First-principles data

Calculations on ZrZn intermetallic (Pmma) with MACE-MPA-0 (machine-learned potential) (remark: doubtful: the cell and its end members may not have kept one structure) yield an energy of mixing from Zr and Zn in the P63/mmc structure of -282.1 meV/atom. With DFT (PBEsol), we obtain for InGaAl6P6As2 (Cm) a density of 3.281 g/cm³, a mean distance to the nearest neighbour of 2.384 Å, a lattice constant a of 25.80 Å, a lattice constant b of 3.936 Å, a lattice constant c of 6.825 Å and a β of the conventional cell of 95.10 °. Calculations on a neutral Ti antisite on the Ga site (Ti_Ga) (site 2 of 2) in D022-TiGa3 (Ti-rich limit, 36-atom supercell) with DFT (PBEsol) yield a formation energy of -0.38 eV. With DFT (PBE), we obtain for CaCo2As2 (calcium cobalt arsenide) (I4/mmm) a density of states within about 0.2 eV of the Fermi level of 0.554 states/eV per atom, a spin polarisation near the Fermi level of 22.51 % and a largest spin moment on one atom of 0.649 μB. In the lab, it shows an ordered moment of 0.37 μB (for Co, 10 K, saturation magnetisation). With DFT (LDA), we obtain for the (001) surface of SiGe (Pmma) (16.5 Å film, hydrogen-capped) an electron affinity of 4.01 eV. Calculations on ordered Sn0.25Si0.25Ge0.5 (1 0 0) (Pmn21) (hydrogen-terminated film, 10.3 Å thick) with MACE-MPA-0 (machine-learned potential) yield a surface energy relative to the bulk and H2 molecules of 0.231 J/m². With PBE+D3(BJ), we obtain for a sheet of Mo2S3Se (Pm) (1 layer) an ionization energy of 5.72 eV. With DFT (PBEsol), we obtain for a slab cut parallel to the (110) plane of Ca (≈14-Å-thick layer) a density of states within about 0.2 eV of the Fermi level of 1.389 states/eV per atom. Calculations on a neutral Si vacancy (site 4 of 5) in SnSi5 (P3m1) (24-atom cell) with DFT (PBEsol) yield a mean outward shift of the defect site's first shell of neighbours of -0.494 Å and a largest shift of a host atom of 1.368 Å. With DFT (r2SCAN), we obtain for Ca4Cl5F3 (P-43m) a mean electron effective mass of 1.31 m_e. With WC, we obtain for the (11-20) facet of PtTe (platinum telluride) (R-3m) (4.0 Å thick) (remark: doubtful: it includes the strain energy of another functional's geometry) a surface energy of 0.98 J/m2. With DFT (LDA), we obtain for the (0 0 1) facet of NaIn intermetallic (Fd-3m) (3.7 Å thick) a density of states within about 0.2 eV of the Fermi level of 0.484 states/eV per atom. With rVV10, we obtain for a 2D sheet of ThTe2I2 (C2/m) (thickness of 2 layers) an ionization energy of 5.53 eV. Calculations on the (0 0 1) facet of PtPd2 intermetallic (I4/mmm) (11.9 Å thick) with DFT (PBEsol) yield a work function of 5.18 eV. Calculations on a neutral Te vacancy (V_Te) in ordered InTe0.5Se0.5 (P4/mmm) (calculated in a cell of 32 atoms) with DFT (r2SCAN) yield a density of states within about 0.4 eV of the Fermi level of 0.329 states/eV per atom. With rev-vdW-DF2, we obtain for Sb at the Sn position (Sb_Sn) in TaSn2Se6 (tantalum tin selenide) (P-3m1) (1 of 8 replaced) (remark: doubtful: it includes the strain energy of another functional's geometry) a substitution energy of 0.67 eV. Calculations on the (0 1 0) facet of TaVO5 (tantalum vanadium oxide) (P21/m) (3.7 Å thick) with vdW-DF2 yield an ionization energy of 7.05 eV. Calculations on a neutral Cu vacancy (site 4 of 4) in AuCu2I3 (P3m1) (36-atom cell) with DFT (LDA) yield a theoretical widest gap near the Fermi level of 0.537 eV and a theoretical gap between filled and empty levels of 0.000 eV. Calculations on BiSc2SbSe2Te4 (Pm) with TASK yield a mean electron effective mass of 0.43 m_e. Calculations on a neutral Sb antisite on the S site (Sb_S) in Tl3SbS3 (R3m) (vs. pure elements, 28 atoms/cell) with AM05 (remark: doubtful: it includes the strain energy of another functional's geometry) yield a formation energy of 1.82 eV. Calculations on P substituting for O (next to 3 Cd and 3 Zn) in MgCdZnO3 (P3m1) (1 in 12) with DFT (PBE) yield a theoretical widest gap near the Fermi level of 0.242 eV and a theoretical gap between filled and empty levels of 0.000 eV. With DFT (PBE), we obtain for Zn at the Co position (Zn_Co) (4-fold site) in Co2AlO4 (cobalt aluminum oxide) (Imma) (1 of 8 replaced) a net spin moment of the cell of 3.003 μB and a largest spin moment on one atom of 2.457 μB. Calculations on Mn at the Ru position (Mn_Ru) in ReRuB4 (rhenium ruthenium boride) (P-6m2) (1 of 4 replaced) with DFT (r2SCAN) yield a lattice constant a of 2.893 Å, a lattice constant c of 7.321 Å, a mean distance from the doped site to its 8 nearest neighbours of 2.165 Å and a change in volume per atom of -1.584 %. Calculations on Pb at the Sb position (Pb_Sb) in SbVS4 (P-6m2) (1 of 4 replaced) with MACE-MPA-0 (machine-learned potential) (remark: doubtful: it includes the strain energy of another functional's geometry) yield a substitution energy of 0.89 eV.